Simulation summary

Calculations on Ni5Zn2Al3 [P4/mmm] (+1% biaxial strain in the (100) plane) with GGA-PBE yield a theoretical E_gap of 0.00 eV. With r²SCAN, we obtain for ScSi2NbO8 [I-4m2] (biaxially strained by -3.6% in the (110) plane) a theoretical direct gap E_g,dir of 3.529 eV. Calculations on LiMnO2 (lithium manganese(III) oxide) [P2/c] with PBE0 yield a largest single-site spin moment (m_max) of 3.702 Bohr magnetons. Experimentally, LiMnO2 (Pmmn) has an ordered moment of 3.69 μB (for Mn, 11 K, neutron powder diffraction). Calculations on ordered FeSe0.5Te0.5 [P4mm] with MACE-MPA-0 (machine-learned potential) (remark: doubtful: it includes the strain energy of another functional's geometry) yield a ΔH_f of -0.14 eV atom⁻¹. Calculations on SnGe2WO8 [Cmm2] with GGA-PBE (remark: doubtful: it includes the strain energy of another functional's geometry) yield a ΔH_f of -1.60 eV atom⁻¹. With LDA, we obtain for a sheet of GeBi2Te4 (+1.6% biaxial strain in its plane) a total energy per atom referenced to zero strain of 4.042 meV per atom and a mean normal membrane stress (tension positive) of 1.750 N/m. With AM05, we obtain for Al2Cu [P4/mmm] an atomic volume of 15.9 A^3/atom. When Al2Cu (I4/mcm) is measured, the volume is 14.96 Å³/atom (diffraction). Calculations on Hf2MoN3 [I4/mmm] with MACE-MPA-0 (machine-learned potential) yield a Voigt–Reuss–Hill shear modulus of 110.5 GPa, an E_Hill of 296.2 GPa, a single-crystal elastic constant C11 of 468.7 GPa, a single-crystal elastic constant C12 of 265.8 GPa, a single-crystal elastic constant C13 of 192.5 GPa and a single-crystal elastic constant C33 of 538.3 GPa. Calculations on KNa2LiO2 [I4mm] with GGA-PBEsol yield a lowest zone-centre optic mode frequency (negative when imaginary) of 52.81 cm⁻¹, an ε_∞ (isotropic average) of 3.208 and a static refractive index n(0) averaged over directions of 1.791. With GGA-PBEsol, we obtain for T-lanthanum cuprate [I4/mmm] a ΔH_f of -2.68 eV atom⁻¹. Calculations on W2GeSi3 [Cmmm] (-1% uniaxial strain along [100]) with GGA-PBEsol yield a longest W–X distance (X = first-shell neighbor) of 2.666 Å and a mean lateral strain ε_lat of 0.210 %. With PET-MAD-S 1.6+D3(BJ) (machine-learned potential), we obtain for AlBNAs [P-6m2] (remark: doubtful: it relaxed to a cell whose proportions differ from the given one's by over 8%) a ΔH_f of -0.35 eV atom⁻¹. Calculations on IrCoCu2Al4 [Cmm2] (+2.25% strain applied along the [010] axis) with GGA-PBE (remark: doubtful) yield a density of electronic states g(E) within roughly 0.2 eV on either side of the Fermi level of 0.091 states/eV per atom. Calculations on MgAl2O4 (magnesium aluminate) [R3m] with GGA-PBEsol yield a ΔH_f of -3.04 eV atom⁻¹. In the lab, MgAl2O4 (spinel, Fd-3m) shows a formation enthalpy of -2300.3 kJ/mol (298 K, internally consistent dataset, optimised value). With SevenNet-l3i5 (machine-learned potential), we obtain for CO2 (carbon dioxide) [P6222] a structural energy difference relative to the P41212 form of 197.5 meV per atom. With PBE+D3, we obtain for Cd4SeTe3 [I-42m] (on the lattice of Hg4SeTe3) an effective mass of electrons of 0.05 m_0. Calculations on TiSiC2 [P3m1] with MACE-MPA-0 (machine-learned potential) yield a ΔH_f of -0.13 eV atom⁻¹. With GGA-PBEsol, we obtain for TaW4Ti3 [Cmmm] a ΔH_f of -0.01 eV atom⁻¹. Calculations on NaLaZr2O6 [I-42m] with BLYP (remark: doubtful) yield an effective mass of electrons of 1.21 m_0. With WC, we obtain for Bi (bismuth) [Im-3m] (at 0.5 gigapascals) an atomic volume of 29.8 A^3/atom. In experiments on Bi (R-3m) at ambient pressure, the volume is 34.99 Å³/atom (4 K, diffraction). Calculations on LaBi2 [Cmce] (+2% biaxial strain in the (010) plane) with GGA-PBEsol (remark: doubtful) yield a density of electronic states g(E) within roughly 0.4 eV on either side of the Fermi level of 0.450 states/eV per atom. Calculations on ordered W0.5Mo0.5O3 [P4/mmm] with PET-MAD-S 1.6 (machine-learned potential) yield a bulk modulus B_0 of 219 GPa. Calculations on MnRuPt3Ni3 [P4mm] (biaxially strained by +3% in the (001) plane) with GGA-PBE yield an atomic volume of 13.8 A^3/atom. With CHGNet 0.3.0 (machine-learned potential), we obtain for TaVO5 [I4mm] an atomic volume of 17.6 A^3/atom. Experiment gives TaVO5 (Pnma) a volume of 16.19 Å³/atom (diffraction).